We ran MEAM (force field) on C2Si3 (space group Imma) (at 4.5 gigapascals) (remark: doubtful: it relaxed to a cell whose proportions differ from the given one's by over 8%) and found that its volume is 12.3 Å^3/atom. We ran PET-MAD-S 1.6 (machine-learned potential) on In2B3P2Sb3 (space group R3m) and found that its volume is 21.2 Å^3/atom. We ran DFT-r2SCAN on Y3MnAl3Sn2 (space group P-62m) and found that its volume is 22.0 Å^3/atom. We ran DFT-PBEsol on ZnHgSSe (space group P3m1) and found that its volume is 23.9 Å^3/atom. When C5H13N3O3 (space group P-1) (-1% biaxial strain in the (001) plane) is calculated with rVV10 (remark: doubtful: the cell isn't fully relaxed), the volume is 8.7 Å^3/atom. In experiments on unstrained C5H13N3O3 (P-1), the volume is 9.02 Å³/atom (120 K, diffraction). When Ti2TaSn intermetallic (space group P42/mmc) (+2% biaxial strain parallel to (001)) is calculated with DFT-r2SCAN, the volume is 18.6 Å^3/atom. We ran DFT-PBEsol on orthorhombic CZSiS (uniaxial strain ∥ [010]: +4.5%) and found that its volume is 18.0 Å^3/atom. When unstrained Cu2ZnSiS4 (Pmn21) is measured, the volume is 18.26 Å³/atom (296 K, diffraction). We ran rVV10 on C3Cl3N3 (space group C2/c) (at 8 gigapascals) and found that its volume is 13.1 Å^3/atom. When C3Cl3N3 (Pmmn) at ambient pressure is measured, the volume is 21.63 Å³/atom (diffraction). When the titanium tungsten nitride Ti3WN6 (space group Cmc21) is calculated with DFT-PBEsol, the volume is 10.6 Å^3/atom. We ran vdW-DF3-opt2 on ZrTiSe4 (space group P2/m) and found that its volume is 23.2 Å^3/atom. Experimentally, it has a volume of 23.13 Å³/atom (diffraction). We ran WC on NbRu3O8 (space group C2/m) (at 20 GPa) (remark: doubtful: it relaxed to a cell whose proportions differ from the given one's by over 8%) and found that its volume is 9.8 Å^3/atom. We ran PET-MAD-S 1.6 (machine-learned potential) on the zirconium titanium ruthenium nitride Zr2Ti2Ru3N7 (space group R3m) (-1% biaxial strain parallel to (0001)) and found that its volume is 10.2 Å^3/atom.